First-principles data

At the PET-MAD-S 1.6 (machine-learned potential) level, the (100) ferroelectric orthorhombic HfO2 surface (7.8 Å thick) shows a surface formation energy of 1.5 J/m².
According to LDA (VWN), HfPtS4 (P2/m, No. 10) (remark: doubtful: the cell's symmetry or starting geometry may have kept it from a lower structure) has a conduction-band effective mass of 0.45 m0.
At the PBE level, the V_Ba× defect in Ba3C (P-31m, No. 162) (24-atom supercell) shows an average outward displacement of the defect's nearest neighbors of 0.366 Å and a largest displacement of a host atom of 0.435 Å.
At the PBEsol level, the V_Hf× defect in HfZrCN (R3m, No. 160) (28-atom supercell, elemental reference states) shows a ΔE_f of 6.1 eV.
As measured, unstrained Ni (Fm-3m) has an ordered moment of 0.6 μB (for Ni, reduced to saturation at 0 K). At the PBE level, Ni (I4/mmm, No. 139) (+1.5% biaxial strain in the (001) plane) shows a near-Fermi-level density of states (DOS, window half-width ≈ 0.4 eV) of 1.554 states/eV per atom, a spin polarisation near the Fermi level of -69.40 % and a largest local magnetic moment (spin contribution) of 0.661 μB.
According to PBEsol, the Si_Sb defect in rock-salt YSb (1 out of 16) has a substitution energy of 1.3 eV.
At the SevenNet-0 (machine-learned potential) level, ScBiO2Se (Cmcm, No. 63) (remark: doubtful: the cell and its end members may not have kept one structure) shows an energy relative to the composition-weighted average of Bi2O2Se and Sc2O2Se in their I4/mmm forms of 5.362 meV atom⁻¹.
According to TPSS, the V_Ga× defect in MnGa4 (Im-3m, No. 229) (30-atom supercell) has a near-Fermi-level density of states (DOS, window half-width ≈ 0.4 eV) of 0.276 states/eV per atom, a net μ_spin per cell of 0.000 μB and a largest local magnetic moment (spin contribution) of 1.285 μB.